(11$\bar{2}$0) CdMnSSe surface [R3m], film thickness 7.6 Å; PBEsol (remark: not the ground state); electronic density of states near the Fermi level (within about 0.2 eV): 0.188 states/eV per atom; spin polarization near the Fermi level: -3.18 %; maximum local spin moment: 4.122 Bohr magnetons
Nb$_2$C [P$\bar{3}$m1], C-site B, -1% (0001) epitaxial strain, dopant fraction 1/9; PBEsol; electronic density of states near the Fermi level (within about 0.4 eV): 0.516 states/eV per atom
PdPt$_3$Al$_3$Ge [P1]; PW91; electronic density of states near the Fermi level (within about 0.4 eV): 0.231 states/eV per atom
hexagonal GaTe [P63/mmc], Zn substituting for Ga, 1 in 16; LDA; electronic density of states near the Fermi level (within about 0.4 eV): 0.095 states/eV per atom
Zr$_2$CSi [Pmc2$_1$], neutral H in an interstitial position, 32-atom supercell, referenced to the pure elements; PBEsol; defect formation enthalpy ΔH$_f$: 0.05 eV
Ag2Cu2Al [R3m], (11-20) surface, 7.0 Å film; r2SCAN; work function Φ: 4.27 eV
(100) BiCuSeO surface [P4/nmm], film thickness 4.0 Å; PBE; valence band maximum below the vacuum level: 3.92 eV
Mn$_2$IrAu [P4/mmm]; MACE-MPA-0 (machine-learned potential) (remark: not the ground state); compression modulus: 141 GPa
TiPt$_3$ [Cmmm], neutral missing Pt atom (site 1 of 2), -0.5% biaxial (110) strain, 32-atom supercell, Pt-rich conditions; PBEsol; defect formation enthalpy ΔH$_f$: 2.10 eV
MoSSe [P$\bar{6}$m2], neutral Mo-on-Se antisite defect, 24-atom supercell, referenced to the pure elements; optB88-vdW (remark: doubtful: it includes the strain energy of another functional's geometry); defect formation enthalpy ΔH$_f$: 4.41 eV
LiAg [R$\bar{3}$m]; MACE-MPA-0 (machine-learned potential); volume per atom: 16.1 Å^3/atom [measured: LiAg (Pm-3m): volume 15.90 Å³/atom (diffraction)]
(001) LaNiBN surface [P4/nmm], film thickness 7.4 Å; vdW-DF2; work function Φ: 1.98 eV
ZrSeTe [P3m1], sheet, 1 layer; vdW-DF-C09; cleavage energy: 0.44 J/m^2
TiRe$_2$ [P6$_3$/mmc]; r2SCAN; volume per atom: 16.1 Å^3/atom
14H-CdI$_2$; PBEsol+D3(BJ); calculated band gap: 2.32 eV [measured: CdI2 (phase not stated): band gap 3.5 eV]
antifluorite Na2Se [Fm-3m], (110) surface, 9.7 Å film; HSE06@PBE; EA: 2.35 eV